{"compound": "LaCuO2", "space_group": "P63/mmc", "system": "+0.5% biaxial strain in the (0001) plane", "method": "PBE0", "computed band gap [eV]": 4.63}
{"compound": "hexagonal InGaO3", "space_group": "P6_3/mmc", "system": "(11-20) in-plane biaxial strain of +1.6%, no out-of-plane cell relaxation", "expt.": "unstrained InGaO3 (β-Ga2O3 type, C2/m): band gap 3.3 eV (approximate)", "method": "DFT-HSE06", "computed smallest direct gap [eV]": 3.183}
{"compound": "MgNiO2", "space_group": "Pmmm", "system": "-1.5% [001] uniaxial strain", "method": "DD-RSH-CAM", "largest spin moment on one atom [μB]": 1.810}
{"compound": "CaAl2Si2-type BaCd2As2", "space_group": "P-3m1", "system": "at 2 GPa", "expt.": "BaCd2As2 (P-3m1) at ambient pressure: thermal conductivity 2.8 W/(m K) (polycrystal, 300 K, less the electrons' part)", "method": "DFT-PBEsol", "lowest optical phonon at the zone centre (negative if imaginary) [cm⁻¹]": 58.24, "mean lattice thermal conductivity at 300 K [W/(m K)]": 4.376, "lattice thermal conductivity across the c axis at 300 K [W/(m K)]": 4.899, "mean lattice thermal conductivity at 300 K with a single isotope of each element [W/(m K)]": 4.422}
{"compound": "Hf4CO3", "space_group": "P4/mmm", "method": "DFT (LDA)", "density of states within about 0.2 eV of the Fermi level [states/eV per atom]": 0.381}
{"compound": "Ga4AlAs2Bi3", "space_group": "Imm2", "method": "DFT-r2SCAN", "volume [Å³ per atom]": 28.0}
{"compound": "In3GaSb4", "space_group": "Pm", "method": "DFT-PBEsol", "shear modulus (Hill average) [GPa]": 21.30, "Young's modulus (Hill average) [GPa]": 55.05, "Poisson's ratio (Hill average)": 0.292, "Vickers hardness (empirical estimate) [GPa]": 3.217, "longitudinal speed of sound in a polycrystal [km/s]": 3.579, "transverse speed of sound in a polycrystal [km/s]": 1.940}
{"compound": "ZrIr2Pt", "space_group": "P4/mmm", "method": "DFT-PBEsol", "volume [Å³ per atom]": 15.4}
{"compound": "Ag2B2SeTe3", "space_group": "C2", "method": "HISS", "volume [Å³ per atom]": 22.6}
{"compound": "Sr2Rh", "space_group": "Fm-3m", "method": "rev-vdW-DF2", "volume [Å³ per atom]": 31.9}
{"compound": "Ca2BiI", "space_group": "R-3m", "method": "DFT (LDA)", "volume [Å³ per atom]": 32.6}
{"compound": "SrCuP", "space_group": "F-43m", "method": "PBEsol+D3(BJ)", "volume [Å³ per atom]": 21.4}
{"compound": "Ag2CdSnS4", "space_group": "Pm", "system": "+3% [100] uniaxial strain", "method": "PET-OMat-S (machine-learned potential)", "energy relative to the unstrained cell [meV/atom]": 3.928, "uniaxial stress, positive in tension [GPa]": 1.685}
{"compound": "Hf3Te2Se", "space_group": "R32", "method": "optB88-vdW", "computed band gap [eV]": 0.00}
{"compound": "BaTe", "space_group": "Pm-3m", "system": "at 6 GPa", "expt.": "BaTe (Fm-3m) at ambient pressure: volume 42.62 Å³/atom (diffraction)", "method": "r²SCAN+D3(BJ)", "volume [Å³ per atom]": 33.2}
{"compound": "Ta4Mo", "space_group": "R-3m", "system": "[11-20] axis strained by +2.25%, remaining dimensions unchanged", "method": "TPSS", "density of states within about 0.2 eV of the Fermi level [states/eV per atom]": 1.094}